{"formula": "rhombohedral Y2ScInN4", "sg": "R-3m", "case": "tin on the scandium site, 1 in every 4 substituted", "xc": "DFT (PBEsol)", "ΔE_sub [eV]": 4.83}
{"formula": "Ge", "sg": "P-3m1", "case": "neutral H interstitial, 36-atom cell", "xc": "DFT (PBEsol)", "largest displacement of a host atom [Å]": 0.453}
{"formula": "monoclinic Hf2TiS6", "sg": "C2/m", "case": "neutral titanium antisite on the hafnium site, calculated in a cell of 27 atoms", "xc": "HSE06 hybrid DFT", "computed largest gap near EF [eV]": 1.249, "computed E_LUMO − E_HOMO [eV]": 1.249}
{"formula": "trigonal Mn2VSbTe5", "sg": "P3m1", "case": "two-dimensional crystal, layer count 2", "xc": "DFT-LDA", "remark": "doubtful", "work function Φ [eV]": 5.13}
{"formula": "(010)-oriented orthorhombic HfTiSi4 surface", "sg": "Amm2", "case": "3.6 Å thin film", "xc": "DFT (PBEsol)", "surface formation energy [J/m^2]": 2.24}
{"formula": "K3BiO3", "sg": "P213", "case": "Cd substituting for Bi, 1 in 4", "xc": "mBJ", "total spin magnetic moment of the cell [μ_B]": 1, "highest spin moment of any atom [μ_B]": 0.352}
{"formula": "(100)-oriented orthorhombic Pt2GeSi surface", "sg": "Pmma", "case": "7.5 Å thin film", "xc": "RPBE", "work function Φ [eV]": 4.72}
{"formula": "(10-10)-oriented 2H-aluminum nitride surface", "case": "10.8 Å thin film", "xc": "PET-MAD-S 1.6 (machine-learned potential)", "surface formation energy [J/m^2]": 2.37}
{"formula": "monoclinic InGa5Te6", "sg": "Cm", "case": "two-dimensional crystal, layer count 2", "xc": "r2SCAN+rVV10", "electron affinity [eV]": 3.92}
{"formula": "thiogallate-type cadmium thioaluminate", "case": "gold on the cadmium site, 1 in every 5 substituted", "xc": "HSE06@PBE", "computed largest gap near EF [eV]": 2.314, "computed E_LUMO − E_HOMO [eV]": 0.823, "total spin magnetic moment of the cell [μ_B]": 0.998, "highest spin moment of any atom [μ_B]": 0.265, "experiment": "undoped CdAl2S4 (tetragonal, I-4): band gap 4.2 eV (approximate)"}
{"formula": "monoclinic Ge4BiSb3Te10", "sg": "Pm", "xc": "PET-OMat-S (machine-learned potential)", "mean atomic volume [Å^3/atom]": 32.8}
{"formula": "Ti3WCN", "sg": "Imm2", "xc": "r2SCAN+SOC", "DOS within ~0.2 eV of EF [states/eV per atom]": 0.391}
{"formula": "monoclinic CoNiGeSi", "sg": "P2_1/m", "xc": "DFT (PBE)", "DOS within ~0.2 eV of EF [states/eV per atom]": 0.423}
{"formula": "orthorhombic AlGaB2N2As2", "sg": "Pmm2", "xc": "MACE-MPA-0+D3(BJ) (machine-learned potential)", "remark": "doubtful: it relaxed to a cell whose proportions differ from the given one's by over 8%", "mean atomic volume [Å^3/atom]": 14.1}
{"formula": "(10-10)-oriented hexagonal zirconium nitride surface", "sg": "P6_3/mmc", "case": "11.0 Å thin film", "xc": "MACE-MPA-0 (machine-learned potential)", "surface formation energy [J/m^2]": 2.05}
{"formula": "(010)-oriented orthorhombic Ta2AsP surface", "sg": "Imm2", "case": "3.4 Å thin film", "xc": "DFT (PBE)", "ionization potential [eV]": 4.81}
{"formula": "Cd2Sn2AsP3", "sg": "C2", "case": "Zn substituting for Cd, 1 in 8", "xc": "r2SCAN+rVV10", "computed largest gap near EF [eV]": 0.580, "computed E_LUMO − E_HOMO [eV]": 0.580}
{"formula": "HfTiS4", "sg": "P2/m", "case": "sheet, 2 layers", "xc": "HSE06 hybrid DFT", "electron affinity [eV]": 5.46}
{"formula": "(001)-oriented tetragonal hafnium germanate surface", "sg": "I4_1/a", "case": "5.3 Å thin film", "xc": "DFT (PBEsol)", "remark": "doubtful: it includes the strain energy of another functional's geometry", "surface formation energy [J/m^2]": 1.13}
{"formula": "tetragonal CaFe2PAs", "sg": "I4mm", "xc": "DFT (PBE)", "remark": "doubtful: it includes the strain energy of another functional's geometry", "formation energy per atom [eV per atom]": -0.60}
{"formula": "(010)-oriented orthorhombic Ta2WMo2 surface", "sg": "Fmmm", "case": "6.8 Å thin film", "xc": "DFT (PBEsol)", "surface formation energy [J/m^2]": 3.09}
{"formula": "Ti3CN2", "sg": "Immm", "case": "(001) surface, 18.2 Å film", "xc": "PET-MAD-S 1.6 (machine-learned potential)", "surface formation energy [J/m^2]": 3.01}
{"formula": "(11-20)-oriented rhombohedral NiZnSe2 surface", "sg": "R-3m", "case": "5.4 Å thin film", "xc": "MACE-MPA-0 (machine-learned potential)", "surface formation energy [J/m^2]": 0.56}
{"formula": "Ga2AlAs3", "sg": "I-4m2", "case": "(100) surface, 10.2 Å film", "xc": "DFT (PBE)", "ionization potential [eV]": 5.06}
{"formula": "orthorhombic lead metastannate", "sg": "Cmcm", "xc": "r2SCAN meta-GGA", "mean atomic volume [Å^3/atom]": 14.1, "experiment": "PbSnO3 (Fd-3m): volume 15.39 Å³/atom (diffraction)"}
{"formula": "Cs2SiF6", "sg": "Fm-3m", "case": "neutral Cu interstitial, 36-atom cell, from the pure elements", "xc": "PET-OMat-S (machine-learned potential)", "formation energy E_f [eV]": 3.64}
{"formula": "(001)-oriented cubic palladium diselenide surface", "case": "12.4 Å thin film", "xc": "optB86b-vdW", "remark": "doubtful: it includes the strain energy of another functional's geometry", "surface formation energy [J/m^2]": 0.54}
{"formula": "Ge3Si", "sg": "R-3m", "case": "(10-11) surface, 3.4 Å film, hydrogen-capped", "xc": "DFT-LDA", "computed bandgap [eV]": 1.98}
{"formula": "(001)-oriented tetragonal Zr3CN2 surface", "sg": "I4/mmm", "case": "13.8 Å thin film", "xc": "DFT (PBEsol)", "work function Φ [eV]": 2.54}
{"formula": "orthorhombic FeTeS", "sg": "Pmn2_1", "xc": "DFT (PBE)", "a-axis length [Å]": 3.664, "unit cell dimension b [Å]": 4.857, "cell parameter along the c axis [Å]": 5.858}
{"formula": "(010)-oriented monoclinic Si3GeC2 surface", "sg": "Cc", "case": "5.1 Å thin film", "xc": "PBE+D3", "remark": "doubtful: it includes the strain energy of another functional's geometry", "surface formation energy [J/m^2]": 1.58}
{"formula": "trigonal KNaTeO3", "sg": "P3", "xc": "r2SCAN meta-GGA", "electron effective mass [m₀]": 1.38}